{"compound": "InGa3P4 (indium gallium phosphide)", "space_group": "R3m, #160", "system": "Se_P defect (site 2 of 4), 1 in 16", "method": "DFT-PBE", "lattice parameter a [Å]": 4.008, "cell length c [Å]": 39.09, "mean dopant–neighbour distance over the 4 closest atoms [Å]": 2.589, "change in cell volume per atom [%]": 1.999}
{"compound": "orthorhombic zinc germanium dinitride (100)", "system": "5.4 Å film", "method": "HSE06@PBE", "computed direct band gap [eV]": 2.808, "experiment": "bulk ZnGeN2 (Pna21): band gap 3.42 eV (powder)"}
{"compound": "Cu2TlTe2 (copper thallium telluride)", "space_group": "I4/mmm, #139", "system": "(100) slab, 5.9 Å film", "method": "DFT-PBE", "computed band-gap energy [eV]": 0.00}
{"compound": "D022 TaPd3 (100)", "system": "3.9 Å film", "method": "DFT-PBE", "average nearest-neighbor distance ⟨d_NN⟩ [Å]": 2.636, "distance between the top and bottom atomic planes of the slab [Å]": 2.633, "minimum nearest-neighbour distance [Å]": 2.595}
{"compound": "NbW3Se8 (niobium tungsten selenide)", "space_group": "Pmm2, #25", "method": "GFN1-xTB (tight binding)", "DOS within ~0.4 eV of E_F [states/eV per atom]": 0.305}
{"compound": "WTiV2O8 (tungsten titanium vanadium oxide)", "space_group": "Pm, #6", "method": "DFT-PBE", "remark": "doubtful: it includes the strain energy of another functional's geometry", "ΔE_f [eV/atom]": -2.44}
{"compound": "IrPtSi2 (iridium platinum silicide)", "space_group": "P21/m, #11", "system": "(010) slab, 3.6 Å film", "method": "DFT-PBE", "work function Φ [eV]": 4.75}
{"compound": "strontium lanthanum gallate", "space_group": "I4mm, #107", "system": "Si_Ga defect, 1 in 5", "method": "revTPSS", "remark": "doubtful", "net spin magnetisation per cell [Bohr magnetons]": 0.063, "largest atomic spin magnetic moment [Bohr magnetons]": 0.008}
{"compound": "Li6FeNiN4 (lithium iron nickel nitride)", "space_group": "I222, #23", "system": "neutral V_Li defect (next to 4 N), 24-atom cell, from the pure elements", "method": "MACE-MPA-0 (machine-learned potential)", "ΔE_f [eV]": 0.70}
{"compound": "CaCd2Sb2 (calcium cadmium antimonide)", "space_group": "P-3m1, #164", "system": "(10-11) slab, 7.1 Å film", "method": "PBE+D3(BJ)", "IP [eV]": 4.49}
{"compound": "PtNiGe2", "space_group": "Pmn21", "method": "optB86b-vdW", "computed band-gap energy [eV]": 0.00}
{"compound": "RbTlTe (rubidium thallium telluride)", "space_group": "Pnma, #62", "system": "(010) slab, 5.1 Å film", "method": "BLYP+D3(BJ)", "remark": "doubtful: it includes the strain energy of another functional's geometry", "specific surface energy [J m-2]": 0.36}
{"compound": "CuBiSCl2", "space_group": "Cmcm, #63", "system": "Zn_Cu defect, 25% Zn", "method": "r²SCAN+D3(BJ)", "computed largest gap near E_F [eV]": 0.715, "computed HOMO-LUMO energy gap ΔE_HL [eV]": 0.000, "experiment": "undoped CuBiSCl2 (Cmcm): band gap 1.44 eV (polycrystal, optical transmission)"}
{"compound": "In2AlSb2As (11-20)", "space_group": "P3m1, #156", "system": "6.6 Å film", "method": "DFT-PBEsol", "IP [eV]": 4.87}
{"compound": "OsCoSb4", "space_group": "P2/m", "system": "(110) surface, 5.6 Å film", "method": "DFT-PBE", "work function Φ [eV]": 4.02}
{"compound": "InGaAl2P4", "space_group": "Pm", "system": "Sn substituting for In, 1 in 4", "method": "DFT (LDA)", "remark": "doubtful: it includes the strain energy of another functional's geometry", "energy of substitution [eV]": 1.03}